First-principles data

We ran GW (G0W0@PBEsol) on ordered Sn0.5Ge0.5O2 (Pnc2) and found that its calculated minimum direct band gap is 3.079 eV.

When a two-dimensional structure of MoNbSe2Te2 is calculated with PBEsol, the average nearest-neighbor distance ⟨dNN⟩ is 2.622 Å, the z_max − z_min of the atomic positions is 3.976 Å, the a is 3.328 Å, the unit-cell edge length b is 6.221 Å and the average distance from the Nb site to its 8 nearest neighbors is 2.724 Å.

As measured, HfO3Sr (cubic perovskite, Pm-3m) has a band gap of 6.1 eV. We ran HSE06@PBE on HfO3Sr (P4/mbm) and found that its calculated band-gap energy is 5.52 eV.

When unstrained LiNbO3 (R-3c) is measured, the volume is 10.29 Å³/atom (diffraction). When paraelectric LiNbO3 (under biaxial strain of +1% in the (0001) plane) is calculated with PBE, the V/N is 11.0 Å³ per atom.

When a two-dimensional structure of Br6SiZn is calculated with HSE06@PBE, the E_vac − E_CBM is 3.96 eV.

We ran r2SCAN on B3O6Y (Ibam) (under biaxial strain of +2.4% in the (100) plane) and found that its a is 5.967 Å, its unit-cell edge length b is 8.527 Å, its cell length c is 7.946 Å, its density is 3.571 g/cm^3, its average nearest-neighbor distance ⟨dNN⟩ is 1.483 Å and its smallest first-neighbour distance of boron is 1.339 Å.

We ran PBEsol on cubic spinel MgO4V2 (remark: not the ground state) and found that its net magnetization is 0.56 Bohr magnetons per atom.

When HfO2 (Pbcn) is calculated with r2SCAN+rVV10 (remark: doubtful), the directional harmonic mean hole mass ⟨1/mh*⟩⁻¹ is 2.941 m0.

When As2PbSi (R3m) is calculated with r2SCAN+D3(BJ) (remark: doubtful: the gap is so narrow that the bands may be inverted), the directional harmonic mean hole mass ⟨1/mh*⟩⁻¹ is 0.379 m0.

When ordered SnGe1.5Si0.5N4 (C2) (under biaxial strain of +3.6% in the (001) plane) is calculated with PBE, the strain-induced change in total energy is 31.27 meV/atom and the average in-plane stress (σxx + σyy)/2 (tensile > 0) is 10.86 GPa.

When V6GaSi (Pm-3) (+3% biaxial strain in the (001) plane) is calculated with MACE-MPA-0 (machine-learned potential), the strain-induced change in total energy is 15.75 meV/atom and the average in-plane stress (σxx + σyy)/2 (tensile > 0) is 6.387 GPa.

We ran r2SCAN on BC3CoSc3 (Cm) and found that its density of states N(E) averaged over approximately EF ± 0.2 eV is 0.415 states/eV per atom.

When a two-dimensional structure of MgO2Sn (+3% uniaxial strain along the shortest lattice vector) is calculated with PBE (remark: doubtful), the E_vac − E_CBM is 1.30 eV.

When MgO6Sn3Zn2 (P3m1) is calculated with HSE06@PBE, the calculated minimum direct band gap is 2.366 eV.

When NbV (Cmmm) (+0.75% shear strain between [100] and [001]) is calculated with LDA, the density of states N(E) averaged over approximately EF ± 0.2 eV is 1.597 states/eV per atom and the Fermi velocity averaged over the Fermi surface is 4.027 10⁵ m/s.

We ran CHGNet 0.3.0+D3(BJ) (machine-learned potential) on As3RbZn4 (P4/mmm) (uniaxial [110] strain of +1.6%, laterally clamped) and found that its strain-induced change in total energy is 0.835 meV/atom and its uniaxial stress σ (positive in tension) is 0.694 GPa.

We ran PET-MAD-S 1.6+D3(BJ) (machine-learned potential) on Sb2Te3 (R-3m) (under biaxial strain of -2% in the (0001) plane) and found that its strain-induced change in total energy is 5.386 meV/atom and its average in-plane stress (σxx + σyy)/2 (tensile > 0) is -1.381 GPa.

Experimentally, Au2Bi (Fd-3m) has a volume of 20.87 Å³/atom (diffraction). We ran PET-OMAD-S (machine-learned potential) on Au2Bi (Fd-3m) and found that its V/N is 20.8 Å³ per atom.

When Co2Fe3Ni (P4/mmm) is calculated with LDA, the density of states N(E) averaged over approximately EF ± 0.2 eV is 0.960 states/eV per atom, the spin polarization near the Fermi level is -70.21 % and the maximum atom-resolved spin moment is 2.695 μB.

When unstrained O2V (P21/c) is measured, the band gap is 0.6 eV (298 K). We ran PBEsol on O2V (Pbca) (cell parameters taken from TiO2) and found that its calculated band-gap energy is 0.00 eV.

When ordered NbWS2.5Te0.5Se (Pm) ([010], [100] shear strain component = +3.38%) is calculated with GFN1-xTB (tight binding) (remark: doubtful: it relaxed to a cell whose proportions differ from the given one's by over 8%), the density of states N(E) averaged over approximately EF ± 0.4 eV is 0.453 states/eV per atom, the strain-induced change in total energy is 2.883 meV/atom and the shear stress is 1.602 GPa.

When Nb4S15Ta2 (Cm) is calculated with SevenNet-l3i5 (machine-learned potential), the formation enthalpy is -0.69 eV/atom.

We ran r2SCAN on CrNaO4Y (Pbcm) and found that its maximum atom-resolved spin moment is 2.090 μB.

When CGePb2 (P-4m2) is calculated with PBE+D3(BJ) (remark: without LO-TO splitting), the highest-frequency Γ mode without LO–TO splitting is 413 1/cm.